First-principles data

1. perite (BiPbO2Cl), r²SCAN-relaxed geometry: HSE06 calculated band-gap energy 3.08 eV; vs experimental value: optical gap = 2.45 eV (at an unstated temperature, by diffuse reflectance, on a powder)
2. Mg10Si3O18H4 (Pnn2): r2SCANh formation energy -2.72 eV per atom; vs experimental value: Mg10Si3O18H4 (superhydrous B, Pnnm): formation enthalpy = -9328 kJ/mol (298 K, drop-solution calorimetry)
3. Os2RbO6 (Fd-3m): vdW-DF-cx cell volume per atom 14.5 Å³/atom; vs experimental value: volume = 14.37 Å³/atom (300 K, diffraction)
4. Nd4InSbS9 (P43212), on the r2SCAN structure: G₀W₀@HSE06 (remark: 4f levels left out) calculated lowest direct bandgap 3.72 eV
5. double perovskite WNiBa2O6: PBE0 formation energy -2.53 eV per atom
6. Re2Al (I4/mmm): rVV10 cell volume per atom 14.8 Å³/atom
7. UO (Fm-3m): LDA unit-cell edge length a 4.764 Å; vs experimental value: a = 4.92 Å (NaCl type, 298 K)
8. calcite-type FeBO3 (R-3c), on the r2SCAN+U structure: G₀W₀@r2SCAN calculated band-gap energy 3.26 eV